- Ba2TiSnO6 (P4/mmm), -1.6% biaxial strain in the (100) plane: DFT (PBE) computed direct band gap 2.061 eV
- β-P4S5: r2SCAN+D3(BJ) computed direct band gap 2.575 eV
- 1T-HfSe2 (P-3m1), +0.75% shear strain between [11-20] and [0001]: GW (G0W0 from PBE) computed direct band gap 2.109 eV [experiment: unstrained HfSe2 (1T, P-3m1): smallest direct gap = 2.02 eV (reflectivity)]
- MgZn2O3 (Cm), +2.4% uniaxial strain along [100]: DFT-LDA computed direct band gap 1.278 eV [experiment: MgZn2O3 (alloy, P63mc): band gap = 3.99 eV (film, optical transmission)]
- ZrHfO4 (I41/a): GW (G0W0 from PBE) computed direct band gap 5.886 eV
- beta-Si3N4 (P63/m), -2.4% biaxial strain in the (0001) plane: r2SCAN meta-GGA computed direct band gap 4.856 eV [experiment: unstrained Si3N4 (cubic spinel, Fd-3m): band gap = 4.8 eV (powder, soft X-ray absorption and emission spectroscopy)]
- GaAl2Sb3 (P3m1): PBE0@PBE computed direct band gap 1.555 eV
- rutile FeF2 (P42/mnm): PBE0 computed direct band gap 4.690 eV, largest atomic spin magnetic moment 3.726 μ_B [experiment: ordered moment = 4 μB (for Fe, 23 K)]